First-principles data

trigonal N$_{7}$Nb$_{4}$Ta$_{3}$ [P3m1], Bi incorporated on the Ta sublattice (site 3 of 3), 11.1% Bi
functional: DFT-r2SCAN
lattice constant a: 2.962 Å
lattice constant c: 20.32 Å
mean distance from the doped site to its 6 nearest neighbours: 2.433 Å
change in volume per atom: 1.892 %

trigonal Ga$_{3}$InN$_{8}$Sc$_{4}$ [P3m1]
functional: DFT-r2SCAN
lattice constant a: 3.395 Å
lattice constant c: 21.46 Å

WAlO4 [C2/m], Fe substituting for Al, 1 in 8
functional: DFT-r2SCAN
remark: doubtful: the cells may differ in a second way, such as a distortion that only some of them made, so their differences needn't come from the stated change
lattice constant a: 9.192 Å
lattice constant b: 5.708 Å
lattice constant c: 4.595 Å
mean distance from the doped site to its 6 nearest neighbours: 1.959 Å
change in volume per atom: 1.389 %

cubic InPd$_{7}$ [Fm$\bar{3}$m], Ag incorporated on the In sublattice, 1 in 4
functional: DFT-r2SCAN
lattice constant a: 7.891 Å
mean distance from the doped site to its 12 nearest neighbours: 2.793 Å
change in volume per atom: -0.374 %

trigonal Mg$_{2}$SiO$_{4}$ (dimagnesium silicate) [P$\bar{3}$m1], H incorporated on the O sublattice (site 1 of 2), 1 in 24
functional: DFT-r2SCAN
lattice constant a: 5.917 Å
lattice constant c: 4.844 Å
mean distance from the doped site to its nearest neighbour: 1.887 Å
change in volume per atom: 0.664 %

A15 IrNb$_{3}$, Pt incorporated on the Ir sublattice, 1 in 8
functional: DFT-r2SCAN
lattice constant a: 5.152 Å
mean distance from the doped site to its 12 nearest neighbours: 2.898 Å
change in volume per atom: 0.164 %

Pb7S2Se2Te3 [P-1]
functional: DFT-r2SCAN
lattice constant a: 4.423 Å
lattice constant b: 9.973 Å
lattice constant c: 10.83 Å

orthorhombic CdS$_{3}$SeZn$_{3}$ [Amm2], N incorporated on the S sublattice (next to 4 Zn), 1 in 12
functional: DFT-r2SCAN
lattice constant a: 3.826 Å
lattice constant b: 7.890 Å
lattice constant c: 11.12 Å
mean distance from the doped site to its 4 nearest neighbours: 1.976 Å
change in volume per atom: -3.408 %

CdTe (cadmium(II) telluride), W incorporated on the Cd sublattice, 1 in 16
functional: DFT-r2SCAN
lattice constant a: 6.541 Å
mean distance from the doped site to its 4 nearest neighbours: 2.644 Å
change in volume per atom: -0.758 %

Ta5Mo3 [P4/mmm]
functional: DFT-r2SCAN
lattice constant a: 3.228 Å
lattice constant c: 13.03 Å
density: 14.59 g/cm³
mean distance to the nearest neighbour: 2.767 Å
shortest distance between two atoms: 2.757 Å

cubic AlCoCuNi [F$\bar{4}$3m], Ga incorporated on the Al sublattice, 1 in 8
functional: DFT-r2SCAN
lattice constant a: 5.630 Å
mean distance from the doped site to its 8 nearest neighbours: 2.434 Å
change in volume per atom: 0.101 %

trigonal AsLuPd [P31m]
functional: DFT-r2SCAN
lattice constant a: 6.982 Å
lattice constant c: 3.914 Å

La8Ir3PdAu4 [R-3m]
functional: DFT-r2SCAN
lattice constant a: 8.502 Å
lattice constant c: 21.57 Å

rhombohedral MoV$_{7}$ [R$\bar{3}$m], Ta incorporated on the Mo sublattice, 1 in 4
functional: DFT-r2SCAN
lattice constant a: 8.467 Å
lattice constant c: 10.54 Å
mean distance from the doped site to its 14 nearest neighbours: 2.805 Å
change in volume per atom: 0.698 %

alpha-As2Te3 [C2/m], Pb substituting for Te (site 3 of 3), 1 in 18
functional: r2SCAN+rVV10
lattice constant a: 14.59 Å
lattice constant b: 4.045 Å
lattice constant c: 10.07 Å
mean distance from the doped site to its 3 nearest neighbours: 3.024 Å
change in volume per atom: 1.171 %

SnPt3S2Se6, sheet
functional: DFT-HSE06
lattice constant a: 3.682 Å
lattice constant b: 12.70 Å
height between the outermost atoms: 3.096 Å

tetragonal MnRh$_{2}$S$_{4}$ [I4$_{1}$/amd], Al incorporated on the Rh sublattice, 1 in 8
functional: DFT-r2SCAN
lattice constant a: 7.085 Å
lattice constant c: 10.02 Å
mean distance from the doped site to its 6 nearest neighbours: 2.401 Å
change in volume per atom: 0.254 %

NbWTe4 [P-3m1]
functional: r2SCAN+rVV10
lattice constant a: 3.611 Å
lattice constant c: 28.17 Å

In2Ga3AlP6 [Pm], Pb substituting for Ga (site 2 of 3), 1 in 6
functional: DFT-r2SCAN
lattice constant a: 6.981 Å
lattice constant b: 3.999 Å
lattice constant c: 9.820 Å
mean distance from the doped site to its 4 nearest neighbours: 2.674 Å
change in volume per atom: 3.660 %

tetragonal Au$_{2}$BiMg [P4/mmm]
functional: DFT-r2SCAN
lattice constant a: 3.448 Å
lattice constant c: 7.017 Å
density: 12.48 g/cm³
mean distance to the nearest neighbour: 2.920 Å
shortest distance between two atoms: 2.824 Å

monoclinic CrF$_{6}$InSc [C2]
functional: DFT-HSE06
lattice constant a: 5.847 Å
lattice constant b: 9.512 Å
lattice constant c: 5.976 Å

Ga3P2As [C222]
functional: DFT-r2SCAN
lattice constant a: 5.520 Å
lattice constant b: 16.57 Å
lattice constant c: 5.526 Å

kesterite-type copper zinc tin selenide, Ir incorporated on the Cu sublattice (site 1 of 2), 1 in 10
functional: DFT-r2SCAN
lattice constant a: 5.756 Å
lattice constant c: 11.20 Å
mean distance from the doped site to its 4 nearest neighbours: 2.405 Å
change in volume per atom: 0.381 %

WMo8Pt3 [P2/m]
functional: DFT-r2SCAN
lattice constant a: 5.592 Å
lattice constant b: 3.938 Å
lattice constant c: 8.837 Å

tetragonal CoRuY$_{2}$ [P4/mmm], Ni incorporated on the Co sublattice, 1 in 8
functional: DFT-r2SCAN
remark: doubtful: the cells may be in different spin or electronic states, so their differences needn't come from the stated change
lattice constant a: 4.798 Å
lattice constant c: 3.385 Å
mean distance from the doped site to its 8 nearest neighbours: 2.949 Å
change in volume per atom: 2.338 %

Y5Ge3 [P63/mcm], La substituting for Y (8-fold site), 1 in 20
functional: DFT-r2SCAN
lattice constant a: 8.524 Å
lattice constant c: 6.478 Å
mean distance from the doped site to its 8 nearest neighbours: 3.182 Å
change in volume per atom: 1.204 %

tetragonal Co$_{3}$NiSi$_{4}$ [P4/mmm], Fe incorporated on the Co sublattice (site 3 of 3), 8.33% Fe
functional: DFT-PBEsol
lattice constant a: 3.893 Å
lattice constant c: 5.571 Å
mean distance from the doped site to its 8 nearest neighbours: 2.401 Å
change in volume per atom: 0.291 %

monoclinic As$_{6}$LaY$_{5}$ [C2/m]
functional: DFT-r2SCAN
lattice constant a: 7.215 Å
lattice constant b: 12.50 Å
lattice constant c: 7.215 Å

monoclinic Cd$_{2}$Hg$_{2}$S$_{3}$Se [Pm]
functional: DFT-r2SCAN
lattice constant a: 5.965 Å
lattice constant b: 4.219 Å
lattice constant c: 8.431 Å

Ru7B3 [P63mc]
functional: DFT-r2SCAN
lattice constant a: 7.461 Å
lattice constant c: 4.703 Å
experiment: a = 7.463, c = 4.714 Å (hexagonal Ru7B3, ceramic, 300 K, powder XRD)

tetragonal B$_{2}$Fe$_{3}$ [P4/mbm], Ni incorporated on the Fe sublattice (4-fold site), 1 in 24
functional: DFT-r2SCAN
lattice constant a: 5.509 Å
lattice constant c: 2.901 Å
mean distance from the doped site to its 4 nearest neighbours: 2.169 Å
change in volume per atom: -0.433 %

tetragonal Po$_{3}$Ra [P4/mbm]
functional: DFT-HSE06
lattice constant a: 8.409 Å
lattice constant c: 4.467 Å
density: 8.967 g/cm³
mean distance to the nearest neighbour: 3.338 Å
shortest distance between two atoms: 3.190 Å